Crystal  Space group  Functional  Remark  Result  experiment
PtNiCu2  Cm  PET-OMat-S (machine-learned potential)  -  VRH shear modulus G 62.22 GPa; Young's modulus (Voigt–Reuss–Hill average) 167.3 GPa; isotropic Poisson ratio (VRH) 0.344; polycrystalline longitudinal sound velocity 4.576 km s⁻¹; polycrystalline shear wave velocity 2.230 km s⁻¹; elastic Debye temperature θ<sub>D</sub> 320.2 K  -
cubic ordered PbTe<sub>0.25</sub>S<sub>0.75</sub>  #221  DFT-PBE  -  VRH shear modulus G 27.02 GPa; Young's modulus (Voigt–Reuss–Hill average) 68.20 GPa; isotropic Poisson ratio (VRH) 0.262; polycrystalline longitudinal sound velocity 3.362 km s⁻¹; polycrystalline shear wave velocity 1.910 km s⁻¹; elastic Debye temperature θ<sub>D</sub> 204.6 K  -
monoclinic ordered BiSbSe<sub>1.25</sub>S<sub>0.25</sub>Te<sub>1.5</sub>  #6  PET-OMAD-S+D3(BJ) (machine-learned potential)  -  VRH shear modulus G 21.68 GPa; Young's modulus (Voigt–Reuss–Hill average) 56.43 GPa; ω<sub>max</sub>(Γ) of the simulation cell 215.3 1/cm; mixing energy relative to Bi<sub>2</sub>Sb<sub>2</sub>S<sub>3</sub>Te<sub>3</sub> and Bi<sub>2</sub>Sb<sub>2</sub>Se<sub>3</sub>Te<sub>3</sub> in the R3m structure 2.877 meV per atom; isotropic Poisson ratio (VRH) 0.301  -
orthorhombic TiVCo<sub>2</sub>Si<sub>2</sub>  #31  MACE-MPA-0 (machine-learned potential)  -  VRH shear modulus G 88.11 GPa; Young's modulus (Voigt–Reuss–Hill average) 229.2 GPa  -
trigonal ordered Hg<sub>0.5</sub>Zn<sub>0.5</sub>Se  #156  PET-OMAD-S (machine-learned potential)  -  VRH shear modulus G 19.08 GPa; Young's modulus (Voigt–Reuss–Hill average) 51.30 GPa; single-crystal elastic constant C11 77.39 GPa; single-crystal elastic constant C12 43.48 GPa; single-crystal elastic constant C13 38.65 GPa; single-crystal elastic constant C33 100.9 GPa  -
zinc-blende HgSe  #216  PET-OMAD-S (machine-learned potential)  -  VRH shear modulus G 14.04 GPa; Young's modulus (Voigt–Reuss–Hill average) 38.47 GPa; single-crystal elastic constant C11 58.87 GPa; single-crystal elastic constant C12 44.70 GPa; single-crystal elastic constant C44 22.13 GPa; isotropic Poisson ratio (VRH) 0.370  shear modulus = 14.8 GPa (isotropic average of measured elastic constants), C11 = 62.2 GPa (zinc blende, 292 K, ultrasound), C12 = 44 GPa (cubic), C44 = 22 GPa (at 300 K, by pulse-echo sound-velocity measurements), Poisson's ratio = 0.361 (isotropic average of measured elastic constants)
trigonal ordered Hg<sub>0.5</sub>Zn<sub>0.5</sub>S<sub>0.5</sub>Se<sub>0.5</sub>  #156  Stillinger-Weber (force field)  -  VRH shear modulus G 28.29 GPa; Young's modulus (Voigt–Reuss–Hill average) 74.88 GPa; single-crystal elastic constant C11 109.7 GPa; single-crystal elastic constant C12 52.44 GPa; single-crystal elastic constant C13 48.57 GPa; single-crystal elastic constant C33 117.2 GPa  -
monoclinic LaY<sub>5</sub>Al<sub>2</sub>O<sub>12</sub>  #8  SevenNet-0 (machine-learned potential)  -  VRH shear modulus G 55.14 GPa; Young's modulus (Voigt–Reuss–Hill average) 144.9 GPa; ω<sub>max</sub>(Γ) of the simulation cell 714.8 1/cm; mixing energy relative to La<sub>3</sub>AlO<sub>6</sub> and Y<sub>3</sub>AlO<sub>6</sub> in the Cmc21 structure 9.269 meV per atom; isotropic Poisson ratio (VRH) 0.314; polycrystalline longitudinal sound velocity 6.381 km s⁻¹  -
hexagonal ordered Mg<sub>0.5</sub>Zn<sub>0.5</sub>Se  #186  PET-OMat-S (machine-learned potential)  -  VRH shear modulus G 20.28 GPa; Young's modulus (Voigt–Reuss–Hill average) 53.47 GPa; single-crystal elastic constant C11 77.66 GPa; single-crystal elastic constant C12 37.64 GPa; single-crystal elastic constant C13 30.40 GPa; single-crystal elastic constant C33 88.99 GPa  -
tetragonal InSn<sub>3</sub>  #139  MACE-MPA-0 (machine-learned potential)  doubtful: it relaxed to a cell whose proportions differ from the given one's by over 8%  VRH shear modulus G 6.53 GPa; Young's modulus (Voigt–Reuss–Hill average) 18.66 GPa; ω<sub>max</sub>(Γ) of the simulation cell 95.78 1/cm; ΔH<sub>mix</sub> from the I4/mmm end members In and Sn -3.959 meV per atom; isotropic Poisson ratio (VRH) 0.428  -
rock-salt ScN  Fm-3m  vdW-DF2  -  VRH shear modulus G 139.8 GPa; Young's modulus (Voigt–Reuss–Hill average) 331.8 GPa; single-crystal elastic constant C11 332.0 GPa; single-crystal elastic constant C12 98.71 GPa; single-crystal elastic constant C44 157.8 GPa; isotropic Poisson ratio (VRH) 0.187  -
monoclinic CoNi<sub>5</sub>Cu<sub>2</sub>  #6  PET-OMat-S (machine-learned potential)  -  VRH shear modulus G 82.25 GPa; Young's modulus (Voigt–Reuss–Hill average) 215.2 GPa; ω<sub>max</sub>(Γ) of the simulation cell 292.8 1/cm; mixing energy relative to Ni<sub>3</sub>Cu and Co<sub>3</sub>Cu in the R-3m structure 4.627 meV per atom  -
cubic ordered Zn<sub>0.75</sub>Hg<sub>0.25</sub>Te  #215  Stillinger-Weber (force field)  -  VRH shear modulus G 19.72 GPa; Young's modulus (Voigt–Reuss–Hill average) 52.64 GPa; mixing energy relative to HgTe and ZnTe in the F-43m structure 5.955 meV per atom; isotropic Poisson ratio (VRH) 0.335; polycrystalline longitudinal sound velocity 3.532 km s⁻¹; polycrystalline shear wave velocity 1.761 km s⁻¹  -
monoclinic ordered Al<sub>0.625</sub>In<sub>0.375</sub>P<sub>0.75</sub>As<sub>0.25</sub>  #5  PET-MAD-S 1.6+D3(BJ) (machine-learned potential)  -  VRH shear modulus G 37.74 GPa; Young's modulus (Voigt–Reuss–Hill average) 96.39 GPa; ω<sub>max</sub>(Γ) of the simulation cell 442.5 1/cm; mixing energy relative to In<sub>4</sub>P<sub>3</sub>As and Al<sub>4</sub>P<sub>3</sub>As in the I212121 structure 15.35 meV per atom  -
YNb5VSn6  Cmm2  PET-OMAD-S (machine-learned potential)  -  VRH shear modulus G 72.55 GPa; Young's modulus (Voigt–Reuss–Hill average) 180.9 GPa; ω<sub>max</sub>(Γ) of the simulation cell 247.2 1/cm; mixing energy relative to YNb<sub>6</sub>Sn<sub>6</sub> and YV<sub>6</sub>Sn<sub>6</sub> in the P6/mmm structure 9.138 meV per atom; isotropic Poisson ratio (VRH) 0.247; polycrystalline longitudinal sound velocity 5.111 km s⁻¹  -
tetragonal MoGeSi  #107  PET-OMat-S (machine-learned potential)  -  VRH shear modulus G 140.4 GPa; Young's modulus (Voigt–Reuss–Hill average) 332.2 GPa; single-crystal elastic constant C11 323.2 GPa; single-crystal elastic constant C12 113.2 GPa; single-crystal elastic constant C13 81.47 GPa; single-crystal elastic constant C33 373.1 GPa  -
monoclinic ordered Sb<sub>2</sub>S<sub>1.5</sub>Se<sub>0.5</sub>Te  #6  PET-OMat-S+D3(BJ) (machine-learned potential)  -  VRH shear modulus G 17.22 GPa; Young's modulus (Voigt–Reuss–Hill average) 44.05 GPa  -